C4 Si2 Ta1 Ti5 [P-3m1] was studied in PET-OMat-S (machine-learned potential), where its volume per atom equals 12 A^3/atom.
Measurements on unstrained IrO2 (P42/mnm) find a volume of 10.68 Å³/atom (diffraction). Within PET-OMAD-S (machine-learned potential), IrO2 [P42/mnm] (-4.5% biaxial strain in the (001) plane) is found to have a volume per atom of 10 A^3/atom.
Mg1 O3 Zn2 [P3m1] (-3% strain applied along the [1-100] axis) was studied in PBEsol, where its volume per atom equals 12 A^3/atom.
As measured, unstrained Cu1 Sn1 (P63/mmc) has a volume of 19.33 Å³/atom (diffraction). Within LDA, Cu1 Sn1 [P6/mmm] (under biaxial strain of +1.2% in the (0001) plane) is found to have a volume per atom of 18 A^3/atom.
Al5 Co1 Ni4 [P4/mmm] (+1% strain applied along the [100] axis) was studied in PBEsol, where its volume per atom equals 12 A^3/atom.
NbVC [P4/nmm] was studied in MACE-MPA-0 (machine-learned potential), where its volume per atom equals 12 A^3/atom.
Within rev-vdW-DF2, ordered GeSe0.5S0.5 [Pmc21] is found to have a volume per atom of 22 A^3/atom.
Within PET-MAD-S 1.6 (machine-learned potential), ordered In0.5Sc0.5N [P3m1] (under biaxial strain of +1% in the (0001) plane) is found to have a volume per atom of 15 A^3/atom.
Ge5 Si7 [P3m1] (+1% strain applied along the [1-100] axis) was studied in GFN1-xTB (tight binding), where its volume per atom equals 23 A^3/atom.
Within PBEsol, Ba3 O1 Si1 [Pm-3m] is found to have a volume per atom of 30 A^3/atom.
Within SCAN, ordered Sb2S1.5Te1.5 [Immm] (at 8 GPa) is found to have a volume per atom of 24 A^3/atom.
Within r2SCAN, Ba3 O9 Sn1 Zr2 [P4/mmm] (at 4 GPa) is found to have a volume per atom of 14 A^3/atom.
Within PBEsol, Y3GaO6 [Cmc21] (-0.5% uniaxial strain along [001]) is found to have a volume per atom of 13 A^3/atom.
In experiments on Cu1 Ga1 O2 (R-3m), the volume is 11.32 Å³/atom (diffraction). Cu1 Ga1 O2 [R3m] was studied in PBE, where its volume per atom equals 13 A^3/atom.
Within PBE, Ti2CdPb [Pmmm] is found to have a volume per atom of 20 A^3/atom.
Within PBEsol, Ni1 Ru2 [Fm-3m] is found to have a volume per atom of 14 A^3/atom.
Cd1 Pb1 Se2 [R-3m] was studied in revPBE, where its volume per atom equals 28 A^3/atom.
In3AlP2N2 [Ima2] was studied in PBE, where its volume per atom equals 19 A^3/atom.
ordered Ga0.5Al0.5BN2 [Cm] (ordering with Cm symmetry, 54% of pairs unlike) was studied in PBEsol, where its volume per atom equals 8 A^3/atom.
Within PBEsol, C1 N1 Zr2 [P4/mmm] (+1.5% strain applied along the [001] axis) is found to have a volume per atom of 12 A^3/atom.
Experiment gives ZnS (R3m) a volume of 19.85 Å³/atom (15-layer polytype, diffraction). 15R-ZnS [R3m] (started as R3m (form 2)) was studied in PBE, where its volume per atom equals 20 A^3/atom.
In experiments on unstrained Cl6 Sn1 Tl2 (Fm-3m), the volume is 27.53 Å³/atom (diffraction). Cl6 Sn1 Tl2 [Fm-3m] (under biaxial strain of -0.8% in the (110) plane) was studied in PET-MAD-S 1.6 (machine-learned potential), where its volume per atom equals 28 A^3/atom.
Measurements on Zr (Im-3m) find a volume of 23.72 Å³/atom (diffraction). omega-Zr [P6/mmm] was studied in PBEsol, where its volume per atom equals 22 A^3/atom.
zinc-blende GeC [F-43m] was studied in LDA, where its volume per atom equals 11 A^3/atom.